GW (G0W0 from PBE) run on Mo2STe3 (P3m1) finished: calculated E_gap = 0.63 eV
HSE03 run on rhombohedral ordered AlAs0.5Sb0.5 (R3m) finished: calculated E_gap = 0.91 eV
PBE0 run on orthorhombic Sn2HfSiO8 (Cmm2) finished: calculated E_gap = 4.55 eV
DFT (LDA) run on TiSnS3Se, two-dimensional crystal finished: calculated E_gap = 0.00 eV
HSE06@PBE run on triclinic YInGeSiO7 (P1), (001) biaxial strain, ε_∥ = +2%, ε_⊥ = 0 finished: calculated E_gap = 4.51 eV
PBEsol+U run on orthorhombic BaPbTi2O6 (barium lead titanium oxide) (Pmm2) finished: calculated E_gap = 2.35 eV
HSE06@PBE run on monoclinic rubidium niobate (Pm), at the lattice parameters of KNbO3 finished: calculated E_gap = 3.78 eV
HSE03 run on PbZrO2Se (P4/mmm), at 7.5 GPa finished: calculated E_gap = 1.22 eV
r2SCAN+rVV10 run on rhombohedral InGaSe2Te (R3m) finished: calculated E_gap = 0.00 eV
hybrid DFT (HSE06) run on orthorhombic TiSO5 (Pnma), +4.5% shear deformation between [100] and [001] finished: calculated E_gap = 3.60 eV
DFT (r2SCAN) run on rhombohedral gallium monosulfide (R-3m) finished: calculated E_gap = 1.89 eV; vs observed: GaS (3-layer polytype, R-3m): band gap = 2.55 eV (film, room-temperature photoluminescence)
rev-vdW-DF2 run on MgZn2O3 (P3m1) finished: calculated E_gap = 1.23 eV; vs observed: MgZn2O3 (alloy, P63mc): band gap = 3.99 eV (film, optical transmission)
AM05 run on trigonal InAl2Sb3 (indium aluminum antimonide) (P3m1), +1.5% strain along [1-100], no Poisson relaxation finished: calculated E_gap = 0.29 eV
PBE+SOC run on cubic rubidium trifluorocadmate (Pm-3m), +0.75% shear deformation between [001] and [110] finished: calculated E_gap = 3.20 eV
DFT-PBE run on ε-iron monosilicide, +2% (111) biaxial strain (remark: doubtful: the gap is so narrow that the bands may be crossed or inverted) finished: calculated E_gap = 0.13 eV; vs observed: unstrained FeSi (cubic, P213): band gap = 0.06 eV (approximate, below 100 K; gap closes at higher temperature)
DFT-PBEsol run on trigonal ordered AlP0.5As0.5 (P3m1) finished: calculated E_gap = 1.60 eV